Calculated properties

1. perovskite caesium cadmium fluoride: HSE06@PBE theoretical band gap 5.28 eV
2. tetragonal NbRuRhCu (No. 99): GGA-PBEsol formation energy -0.20 eV/atom
3. L12 AuCu$_{3}$ (No. 221): GGA-PBEsol density 12.62 g/cm³, mean distance to the nearest neighbour 2.622 Å, lattice constant a 3.708 Å, mean distance from the Au site to its 12 nearest neighbours 2.622 Å; vs experiment: a = 3.753 Å (auricupride, synthetic)
4. A15 V$_{3}$Sb: GGA-PBEsol shear modulus (Hill average) 88.28 GPa, Young's modulus (Hill average) 229.5 GPa, elastic constant C11 342.5 GPa, elastic constant C12 115.4 GPa, elastic constant C44 74.55 GPa, Poisson's ratio (Hill average) 0.300
5. beta-lead(IV) oxide (No. 136): GGA-PBEsol volume 14.2 Å³/atom; vs experiment: volume 13.88 Å³/atom (diffraction)
6. HgTe (F-43m), at 4 GPa: PET-MAD-S 1.6 (machine-learned potential) volume 32.7 Å³/atom; vs experiment: HgTe (F-43m) at ambient pressure: volume 33.85 Å³/atom (diffraction)
7. delta-niobium dihydride, under uniaxial strain of -1.2% in the [001] direction: PET-OMat-S (machine-learned potential) energy relative to the unstrained cell 0.687 meV/atom, uniaxial stress, positive in tension -2.123 GPa
8. L12 LiAu$_{3}$: GGA-PBEsol (remark: without LO-TO splitting) highest zone-center phonon frequency 303 cm-1
9. wurtzite carborundum, ε$_{biax}$ = -1.5% in the (0001) plane: GGA-PBEsol bulk modulus 246 GPa; vs experiment: unstrained SiC (phase not stated): bulk modulus 221.14 GPa (ceramic, 298 K, hot-pressed)
10. tetragonal B$_{2}$NP (No. 122), ε$_{biax}$ = +1% in the (110) plane: rVV10 theoretical smallest direct gap 2.482 eV
11. cassiterite (stannic oxide), ε$_{biax}$ = -1% in the (001) plane: rigid-ion Morse (force field) lowest optical phonon at the zone centre (negative if imaginary) 160.9 cm⁻¹
12. vacancy-ordered double perovskite rubidium hexachloroplatinate(IV): GGA-PBEsol (remark: without LO-TO splitting) highest zone-center phonon frequency 338 cm-1
13. layered perovskite distrontium titanate, under uniaxial strain of -0.5% in the [001] direction: PET-MAD-S 1.6 (machine-learned potential) volume 13.6 Å³/atom; vs experiment: unstrained Sr2TiO4 (I4/mmm): volume 13.58 Å³/atom (diffraction)
14. ZnO (F-43m): GW (G0W0@PBEsol) theoretical band gap 1.91 eV; vs experiment: band gap 3.27 eV (zinc blende)
15. rhombohedral zinc silicon nitride (No. 160), (0001) biaxial strain, ε$_{∥}$ = +1.5%, ε$_{⊥}$ = 0: vdW-DF mean electron effective mass 0.18 m_e
16. MgHgS2 (P-4m2), +2% biaxial strain in the (001) plane: r2SCAN meta-GGA theoretical band gap 1.63 eV